Calculated properties

According to PET-OMAD-S (machine-learned potential), ordered In0.3Ga0.3Al0.4Sb in #6 has a volume of 30.5 Å³ per atom. According to EAM (force field), Au5W3 in #229 has a volume of 17.1 Å³ per atom. At the PET-OMat-S (machine-learned potential) level, ordered HfMo0.5W0.5Fe4 in #156 shows a volume of 13.0 Å³ per atom. At the PW91 level, Hg2PtPd3Te6 in #12 shows a volume of 25.6 Å³ per atom. At the PET-OMat-S (machine-learned potential) level, CrCoSi2 in #4 shows a volume of 11.6 Å³ per atom. According to PET-OMat-S (machine-learned potential), Hf3WO8 in P-4m2 has a volume of 11.0 Å³ per atom. According to PET-OMat-S (machine-learned potential), silica in #9 has a volume of 15.7 Å³ per atom. Measurements on SiO2 (Cc) find a volume of 14.74 Å³/atom (diffraction). According to GGA-PBE, Al2B2P3N in #156 has a volume of 13.7 Å³ per atom. According to GGA-PBE, sphalerite-type cadmium selenide has a volume of 29.6 Å³ per atom. As measured, CdSe (P63mc) has a volume of 28.05 Å³/atom (diffraction). According to PET-MAD-S 1.6 (machine-learned potential), Cd2BaP2 in #12 has a volume of 25.8 Å³ per atom. According to PBEsol+D3, Ga3PAs2 in #119 has a volume of 21.8 Å³ per atom. According to GGA-PBEsol, MgHgZn3S5 in R3m has a volume of 21.0 Å³ per atom.